- Fr4HgAs2 (space group C2/m): PET-MAD-S 1.6 (machine-learned potential) average volume per atom 48.0 Å^3/atom
- ScZr3O (space group Pm-3m): AM05 average volume per atom 18.2 Å^3/atom
- WInOBr4 (space group P-1, triclinic): r2SCAN+rVV10 average volume per atom 25.5 Å^3/atom
- Ba2CuO4 (space group I4/mmm, tetragonal): DFT-PBEsol average volume per atom 14.4 Å^3/atom
- MgAgInSe3 (space group Cm, monoclinic): DFT-r2SCAN average volume per atom 27.4 Å^3/atom
- Sn3S4Se2 (space group C2/m, monoclinic): rev-vdW-DF2 average volume per atom 24.3 Å^3/atom
- TaPd2Cu (space group P4/mmm, tetragonal): EAM (force field) average volume per atom 15.1 Å^3/atom
- Mg2Zn3S4Se (space group Imm2): DFT-PBEsol average volume per atom 21.1 Å^3/atom
- LiSrP (space group P-6m2): SevenNet-0 (machine-learned potential) average volume per atom 22.6 Å^3/atom
- Cs2NaVO4 (space group P2_1/m, monoclinic): DFT-PBEsol average volume per atom 19.0 Å^3/atom; vs measured: volume 20.14 Å³/atom (diffraction)
- VMo (space group Pm-3m, cubic): PET-MAD-S 1.6 (machine-learned potential) average volume per atom 14.5 Å^3/atom
- CaAuMgZnGa (space group C2): DFT-r2SCAN average volume per atom 20.5 Å^3/atom